DFT results

Calculations on SrRuO3 (Imma) with SevenNet-0 (machine-learned potential) yield an energy relative to the Cmcm structure of -32.66 meV/atom.

With PBEsol, we obtain for monoclinic Sn3Ge2SiN8 (C2/m) a mean electron mass of 0.15 electron masses.

With LDA, we obtain for tetragonal LaIrGe3 (I4mm) a density of states within about 0.2 eV of the Fermi level of 0.306 states/eV per atom.

With PBE, we obtain for sederholmite (NiSe) (under biaxial strain of -1% in the (0001) plane) a volume of 15.3 Å³ per atom. When unstrained NiSe (P63/mmc) is measured, the volume is 15.55 Å³/atom (diffraction).

Calculations on Cs2Ge2Cl3Br3 (Cm) (+1.5% shear strain between [001] and [010]) with revPBE (remark: doubtful: the gap is so narrow that the bands may be inverted) yield a hole mass (harmonic mean over directions) of 0.028 m_e.

Calculations on rhombohedral Li5CrNi4O10 (R-3m) with PBE+U yield an energy of formation of -1.68 eV per atom.

With r2SCAN, we obtain for AuAgAl (R3m) a density of 10.95 g/cm³, a mean distance to the nearest neighbour of 2.673 Å, a lattice constant a of 2.987 Å, a lattice constant c of 19.54 Å and a mean distance from the Al site to its 12 nearest neighbours of 2.837 Å.

Calculations on trigonal SrCd2Sb2 (P-3m1) with r2SCAN (remark: without LO-TO splitting) yield a top optical phonon of 136 cm⁻¹.

Calculations on trigonal Cs2HfZrBr6 (P-3m1) with PBEsol yield a density of states within about 0.2 eV of the Fermi level of 0.567 states/eV per atom.

With LDA, we obtain for monoclinic Ca3ZnCu2O6 (P2/m) a density of states within about 0.4 eV of the Fermi level of 0.138 states/eV per atom.

With r2SCAN, we obtain for hexagonal InAlO3 (P63/mmc) a volume of 10.9 Å³ per atom.

With PBE+rVV10L, we obtain for B2 NbRu a volume of 15.9 Å³ per atom. In the lab, it shows a volume of 16.14 Å³/atom (diffraction).

Calculations on hexagonal MnTe (P63/mmc) (under 4 GPa) with revPBE yield a net moment of 0.00 μB per atom.

With LAK, we obtain for trigonal Ca2PbBr6 (P-3m1) a hole mass (harmonic mean over directions) of 0.975 m_e.

With PBE, we obtain for monoclinic KCrP2O7 (C2) (in the unit cell of KCrAs2O7) a net moment of 0.27 μB per atom.

With HSE06@PBE, we obtain for monoclinic In2GeHfO7 (Cm) (under biaxial strain of -1.5% in the (001) plane) a theoretical band gap of 4.21 eV.

With PET-OMAD-S (machine-learned potential), we obtain for hexagonal Ir11Ni (P-6m2) (remark: without LO-TO splitting) a top optical phonon of 259 cm⁻¹.

Calculations on MgSc2O4 (Fd-3m) with PW91 yield an energy of formation of -3.39 eV per atom.

With PBE, we obtain for tetragonal ordered Ge2.5Si0.5N4 (I-4) (remark: doubtful) an energy of formation of -0.15 eV per atom.

With MACE-MPA-0+D3(BJ) (machine-learned potential), we obtain for orthorhombic ordered W0.5Mo0.5Se2 (Pmmn) a volume of 20.6 Å³ per atom.

With PBEsol, we obtain for trigonal InGa3Al2P6 (P3m1) an elastic constant C13 of 39.33 GPa, an elastic constant C33 of 175.9 GPa, an elastic constant C44 of 36.22 GPa, a Poisson's ratio (Hill average) of 0.267, a Vickers hardness (empirical estimate) of 6.782 GPa and a longitudinal speed of sound in a polycrystal of 6.172 km/s.

With HSE06, we obtain for In4Te2SeS (P3m1) a theoretical smallest direct gap of 0.901 eV.

Calculations on trigonal In6As5N (P31m) (under biaxial strain of -1.2% in the (0001) plane) with rSCAN yield a theoretical band gap of 0.00 eV.

Calculations on a sheet of AsP (+0.75% in-plane biaxial strain) with PBEsol yield an energy relative to the unstrained cell of 1.018 meV/atom and a mean in-plane stress, positive in tension of 0.582 N/m.